First-principles data

alpha-As2Te3 in C2/m | SCAN | heat of formation: 0.00 eV atom⁻¹ [expt.: formation enthalpy = -9 kcal/mol (298 K)]
Sr-122 in I4/mmm | r2SCAN0 | heat of formation: -0.80 eV atom⁻¹
lead chromate in P21/c, r2SCAN-optimized structure | HSE06 with spin-orbit coupling | calculated energy gap: 2.76 eV [expt.: optical gap = 2.3 eV (at room temperature, by optical absorption, on a natural crystal)]
NdScO3 in Pnma, on the r2SCAN structure | r2SCAN0 (remark: 4f levels left out) | calculated energy gap: 7.30 eV [expt.: NdScO3 (Pnma): band gap = 5.52 eV (film, ellipsometry)]